Simulation summary

delta-AuSn; HSE; calculated band gap: 0.00 eV [experiment: band gap = 0 eV (B8_1, a metal, no gap)]
CoPdNi2 [#166]; SevenNet-l3i5 (machine-learned potential); formation energy: 0.05 eV per atom
LiTlBr4 [#12]; DFT-LDA; bulk modulus: 23 GPa
PtCu3 [Pm-3m]; r²SCAN; density of states within about 0.4 eV of the Fermi level: 0.422 states/eV per atom
ScCo2Al2 [#139]; GGA-PBEsol; density of states within about 0.4 eV of the Fermi level: 0.693 states/eV per atom
zircon-type hafnium orthosilicate; GGA-PBEsol; formation energy: -3.32 eV per atom [experiment: formation enthalpy = -2050 kJ/mol (powder, 298 K, drop solution calorimetry)]
NbWB4 [#166], superlattice with 2/2 periodicity; MACE-MPA-0 (machine-learned potential); formation energy: -0.49 eV per atom
antiperovskite Lu3AlC [#221]; GGA-PBEsol; volume: 20.6 Å³ per atom